## boron monoselenide (BSe) (R3m), two-dimensional crystal, N = 4 layers
rVV10 results
reciprocal of the direction-averaged inverse hole effective mass: 6.417 m_e

## Sn4SbAs2 (I-42m), In-for-Sb substitution (In_{Sb}), 1 in every 5 substituted
mBEEF results
near-Fermi-level density of states (DOS, window half-width ≈ 0.4 eV): 0.306 states/eV per atom

## MoIrAl, (001)-oriented film, t_film ≈ 11 Å, surface ∥ parent {10-10}_hex, Ru replacing the outermost Al
GGA-PBEsol results
mean NN distance: 2.468 angstrom
distance between the outermost atomic planes: 9.938 angstrom
distance from a substituted site to the nearest host atom in the film: 2.493 angstrom

## Ca2Pd2Si (Fdd2), neutral Si vacancy, 30-atom cell, from the pure elements
GGA-PBEsol results
E_f: 2.51 eV

## niobium disulfide (NbS2) (P-6m2), two-dimensional crystal, N = 4 layers
rVV10 results
near-Fermi-level density of states (DOS, window half-width ≈ 0.2 eV): 0.965 states/eV per atom

## Sr2AuAl7 (P4mm)
r²SCAN results
unit cell dimension a: 4.359 angstrom
lattice constant c: 11.41 angstrom

## (11-20) Ta2CN surface (P-6m2), film 5.9 angstroms in thickness
r²SCAN results
work function φ: 4.49 eV

## vanadium ditelluride (VTe2) (R3m)
rev-vdW-DF2 results
volume per atom: 24.9 A^3/atom
measured: VTe2 (C2/m): volume 24.47 Å³/atom (diffraction)

## Ir6Cu6Al11Ga (Cm), far pair
SOGGA results
near-Fermi-level density of states (DOS, window half-width ≈ 0.4 eV): 0.100 states/eV per atom

## BaN3Cl (P21/m), P-for-N substitution (P_{N}) (3-fold site), 1 in every 18 substituted
HSE results
calculated largest gap near E_F: 3.717 eV
calculated E_gap (HOMO-LUMO): 3.717 eV

## Nb2MnFe2Al (Cmcm)
GGA-PBEsol results
energy relative to the composition-weighted average of Nb2Mn3Al and Nb2Fe3Al in their P63/mmc forms: -3.883 meV per atom
Poisson's ratio (Voigt–Reuss–Hill average): 0.284
longitudinal sound velocity v_l (polycrystalline): 6.702 km s⁻¹
v_t (polycrystal): 3.680 km s⁻¹
Debye characteristic temperature from elastic data: 515.4 K

## Hf5CuZn4 (P4/mmm)
MACE-MPA-0 (machine-learned potential) results
formation energy: -0.17 eV/atom

## Ba2CuBiO6 (I4/mmm)
BLYP results
calculated E_gap (HOMO-LUMO): 0.000 eV

## Al2PAs (R-3m), neutral As-on-P antisite, 32-atom cell, from the pure elements
rMS-RPBEl results
remark: doubtful: it includes the strain energy of another functional's geometry
E_f: 0.29 eV

## HfTiIr2Ni4Ge4 (I4mm)
optPBE-vdW results
volume per atom: 14.4 A^3/atom

## Al4GeSiO10 (Amm2), neutral O vacancy (V_{O}) (site 2 of 6), relative to the pure elements, supercell of 48 atoms
r²SCAN results
E_f: 7.12 eV

## La3AgAl3Ge2 (P31m), neutral antisite Ge on the Al sublattice (Ge_{Al}), 27-site supercell
r²SCAN results
near-Fermi-level density of states (DOS, window half-width ≈ 0.4 eV): 0.401 states/eV per atom

## Ag7Cu3 (R-3m), neutral Cu vacancy (V_{Cu}) (12-fold site), 40-site supercell
r2SCAN+D3(BJ)-ATM results
near-Fermi-level density of states (DOS, window half-width ≈ 0.4 eV): 0.270 states/eV per atom

## K2PbSnAs2 (P3m1), neutral antisite As on the Sn sublattice (As_{Sn}), 24-site supercell
HSE results
remark: doubtful: the k-mesh, or the interpolation on it, may be too coarse
cell spin magnetic moment: 0.500 Bohr magnetons
highest spin moment of any atom: 0.070 Bohr magnetons

## hexagonal titanium diboride, Ca-for-Ti substitution (Ca_{Ti}), 1 in every 8 substituted
HSE results
near-Fermi-level density of states (DOS, window half-width ≈ 0.4 eV): 0.139 states/eV per atom

## Mo3Se4 (R-3), W-for-Mo substitution (W_{Mo}), 1 in every 12 substituted
r²SCAN results
unit cell dimension a: 9.779 angstrom
lattice constant c: 11.35 angstrom
average bond length at the dopant site (9 nearest neighbors): 2.640 angstrom
volume change per atom: -0.097 %

## (311) L12 VPt3 surface, film 5.8 angstroms in thickness
MEAM (force field) results
E_surf: 2.50 J/m2

## SrWO4 (C2/c), Rh substituting for W, 1 in 4
optB88-vdW results
calculated largest gap near E_F: 1.310 eV
calculated E_gap (HOMO-LUMO): 0.113 eV

## MgZnSeTe (R3m), Br-for-Se substitution (Br_{Se}), 1 in every 16 substituted
r2SCAN+D3(BJ)-ATM results
remark: doubtful
substitution energy: 1.61 eV

## Sc2Co3Si (P63/mmc), In-for-Si substitution (In_{Si}), 1 in every 6 substituted
r²SCAN results
near-Fermi-level density of states (DOS, window half-width ≈ 0.4 eV): 0.968 states/eV per atom

## (010) Rb2LiVS4 surface (Fddd), film 13.0 angstroms in thickness
HSE results
CBM depth below vacuum: 3.34 eV

## WAlO4 (Cmmm), In-for-W substitution (In_{W}), 1 in every 4 substituted
r²SCAN results
remark: doubtful: a missing or small moment may come from starting with too little spin, or none
substitution energy: 1.87 eV

## strontium tellurate (SrTeO4) (P2/c)
r²SCAN results
calculated band gap: 2.63 eV

## (100) La4In2O surface (I4/mmm), film 7.3 angstroms in thickness
HSE03 results
calculated band gap: 0.00 eV

## RhNi4 (I4/mmm)
HSE12s results
calculated band gap: 0.00 eV

## Ti2Rh3, (001) film, about 8 Å thick, with Ir for the outermost Rh
HISS results
calculated band gap: 0.00 eV

## (100) Ti5In2Sn surface (I4/mmm), film 6.2 angstroms in thickness
r²SCAN results
E_surf: 1.57 J/m2